Calculations on neutral antisite Ag on the La sublattice (AgLa) in La$_{2}$Ni$_{3}$AgSi$_{4}$ (space group P-4m2, tetragonal) (30-site supercell) with PBEsol yield a DOS near E$_{F}$ (about ±0.4 eV) of 0.509 states/eV per atom.
With vdW-DF2, we obtain for CaRuBi$_{2}$O$_{8}$ (space group P2/m, monoclinic) a DOS near E$_{F}$ (about ±0.4 eV) of 0.462 states/eV per atom.
Calculations on a Sb-for-Ge substitution (SbGe) (8-fold site) in Ca$_{5}$Ge$_{3}$ (space group I4/mcm, tetragonal) (site fraction 1/12) with HSE06 yield a DOS near E$_{F}$ (about ±0.4 eV) of 0.172 states/eV per atom.
With LDA, we obtain for trivanadium tetrasulfide (space group C2/m, monoclinic) a DOS near E$_{F}$ (about ±0.4 eV) of 0.639 states/eV per atom, a spin polarization near the Fermi level of 14.61 % and a largest atomic spin magnetic moment of 1.505 Bohr magnetons.
With r2SCAN, we obtain for Mn$_{3}$Fe$_{9}$Co$_{2}$Ni (space group Cm, monoclinic) a DOS near E$_{F}$ (about ±0.4 eV) of 0.752 states/eV per atom, a spin polarization near the Fermi level of -57.25 % and a largest atomic spin magnetic moment of 3.470 Bohr magnetons.
Calculations on Nb$_{5}$S$_{2}$ (space group P-1, triclinic) with WC yield a DOS near E$_{F}$ (about ±0.4 eV) of 0.728 states/eV per atom.
Calculations on Mo$_{3}$ScCo$_{8}$ (space group P-1, triclinic) (pair arrangement: intermediate) with r2SCAN yield a DOS near E$_{F}$ (about ±0.4 eV) of 0.982 states/eV per atom.
Calculations on Sr$_{3}$Ag$_{11}$ (space group C2/m, monoclinic) with r2SCAN yield a DOS near E$_{F}$ (about ±0.4 eV) of 0.321 states/eV per atom.
With vdW-DF-cx, we obtain for Ca$_{2}$AgIn (space group Fm-3m, cubic) a DOS near E$_{F}$ (about ±0.4 eV) of 0.638 states/eV per atom.
Calculations on Hf$_{3}$CuGa$_{3}$ (space group C2/m, monoclinic) with r2SCAN+SOC yield a DOS near E$_{F}$ (about ±0.4 eV) of 0.528 states/eV per atom.
With HISS, we obtain for SrMg5Zn2 (space group Immm) a DOS near E$_{F}$ (about ±0.4 eV) of 0.406 states/eV per atom.
With HSEsol, we obtain for a neutral Ti-on-Ag antisite in ZrTi2AgN (space group P4/mmm) (30 atoms/cell) a DOS near E$_{F}$ (about ±0.4 eV) of 0.490 states/eV per atom.
Calculations on Mg$_{2}$Au$_{2}$Ag (space group P4/mbm, tetragonal) with v2-sregTM yield a DOS near E$_{F}$ (about ±0.4 eV) of 0.306 states/eV per atom.
With optPBE-vdW, we obtain for a neutral missing Se atom (VSe) (site 2 of 4) in InBi$_{4}$Se$_{7}$ (space group P-3m1, trigonal) (36-site supercell) a DOS near E$_{F}$ (about ±0.4 eV) of 0.192 states/eV per atom.
With r2SCAN+D3(BJ)-ATM, we obtain for a neutral missing In atom (VIn) in Nb$_{5}$In (space group P4/mmm, tetragonal) (24-site supercell) a DOS near E$_{F}$ (about ±0.4 eV) of 0.883 states/eV per atom.
With LDA, we obtain for a Mo-for-Nb substitution (MoNb) (6-fold site) in Nb$_{3}$B$_{2}$ (space group P4/mbm, tetragonal) (site fraction 1/18) a DOS near E$_{F}$ (about ±0.4 eV) of 0.310 states/eV per atom.
With PBEsol, we obtain for Y$_{8}$As$_{3}$PS$_{3}$ (space group R-3m, rhombohedral) a DOS near E$_{F}$ (about ±0.4 eV) of 0.366 states/eV per atom.
Calculations on a Ga-for-Ge substitution (GaGe) in LuCo$_{2}$Ge$_{2}$ (space group I4/mmm, tetragonal) (site fraction 1/10) with HSE06 yield a DOS near E$_{F}$ (about ±0.4 eV) of 0.250 states/eV per atom.
Calculations on MnCo$_{2}$Al (space group P4/mmm, tetragonal) with HSE06 yield a DOS near E$_{F}$ (about ±0.4 eV) of 0.537 states/eV per atom, a spin polarization near the Fermi level of -31.17 % and a largest atomic spin magnetic moment of 3.519 Bohr magnetons.
With PBEsol, we obtain for Ca$_{4}$AgAu$_{2}$Bi (space group R-3m, rhombohedral) a DOS near E$_{F}$ (about ±0.4 eV) of 0.500 states/eV per atom, a Hill-averaged shear modulus G$_{H}$ of 16.80 GPa, a Young's modulus (Voigt–Reuss–Hill average) of 43.99 GPa, an elastic constant C$_{11}$ of 80.35 GPa, an elastic constant C$_{12}$ of 38.90 GPa and an elastic constant C$_{13}$ of 29.12 GPa.
Calculations on neutral H in an interstitial position (H$_{i}$) in Hf$_{4}$NbN$_{4}$ (space group I4/m, tetragonal) (36-site supercell) with HSE06 yield a DOS near E$_{F}$ (about ±0.4 eV) of 0.220 states/eV per atom.
With PBEsol, we obtain for Sb substituting for Ti in A15 Ti3Ir (space group Pm-3n) (1 in 24) a DOS near E$_{F}$ (about ±0.4 eV) of 1.233 states/eV per atom.
Calculations on neutral H in an interstitial position (H$_{i}$) in CaMgIn (space group I4/mmm, tetragonal) (30-site supercell) with r2SCAN+rVV10 yield a DOS near E$_{F}$ (about ±0.4 eV) of 0.582 states/eV per atom.
Calculations on a Sb-for-Sn substitution (SbSn) in Zr$_{2}$Sn (space group P4/nmm, tetragonal) (site fraction 1/8) with r2SCAN+D3(BJ)-ATM+SOC yield a DOS near E$_{F}$ (about ±0.4 eV) of 0.748 states/eV per atom.
With PBEsol, we obtain for WMoCrC$_{3}$ (space group Amm2, orthorhombic) (remark: doubtful: it relaxed to a cell whose proportions differ from the given one's by over 8%) a DOS near E$_{F}$ (about ±0.4 eV) of 0.256 states/eV per atom, a Hill-averaged shear modulus G$_{H}$ of 262.9 GPa, a Young's modulus (Voigt–Reuss–Hill average) of 639.1 GPa, a VRH Poisson's ratio of 0.215, a longitudinal sound velocity v$_{l}$ (polycrystalline) of 8.251 km/s and a v$_{t}$ (polycrystal) of 4.968 km/s.
Calculations on PrRuSi (space group P4/nmm, tetragonal) with HSE06 yield a DOS near E$_{F}$ (about ±0.4 eV) of 0.529 states/eV per atom, a spin polarization near the Fermi level of -6.88 % and a largest atomic spin magnetic moment of 2.075 Bohr magnetons. In experiments on it, the ordered moment is 2.67 μB (for Pr, by neutron diffraction).
Calculations on YScSb$_{2}$ (space group R-3m, rhombohedral) with HSE12 yield a DOS near E$_{F}$ (about ±0.4 eV) of 0.097 states/eV per atom.
With HSE06, we obtain for a Ti-for-Sc substitution (TiSc) (8-fold site) in Sc$_{3}$Zn$_{2}$In (space group P4/mmm, tetragonal) (site fraction 1/12) a DOS near E$_{F}$ (about ±0.4 eV) of 0.405 states/eV per atom, a spin polarization near the Fermi level of 8.11 % and a largest atomic spin magnetic moment of 1.331 Bohr magnetons.
Calculations on Sr$_{4}$Cu$_{4}$ScAl$_{3}$N$_{4}$ (space group I4mm, tetragonal) with HSE06 yield a DOS near E$_{F}$ (about ±0.4 eV) of 0.189 states/eV per atom and a ΔH$_{mix}$ relative to SrCuAlN (P4/nmm) and SrCuScN (P4/nmm) of 3.784 meV atom⁻¹.
With TASK, we obtain for Ca$_{2}$Pt$_{3}$AgGe$_{4}$ (space group P-4m2, tetragonal) a DOS near E$_{F}$ (about ±0.4 eV) of 0.378 states/eV per atom.
Calculations on an In-for-Ga substitution (InGa) in Ca$_{3}$Cu$_{4}$Ga$_{4}$ (space group I-42m, tetragonal) (site fraction 1/12) with SG4 yield a DOS near E$_{F}$ (about ±0.4 eV) of 0.464 states/eV per atom.
With OFR2, we obtain for a Co-for-Fe substitution (CoFe) (site 4 of 4) in Fe$_{15}$Ni (space group Pm-3m, cubic) (site fraction 1/30) a DOS near E$_{F}$ (about ±0.4 eV) of 0.829 states/eV per atom, a spin polarization near the Fermi level of -11.24 %, a cell spin magnetic moment of 76.24 Bohr magnetons and a largest atomic spin magnetic moment of 2.606 Bohr magnetons.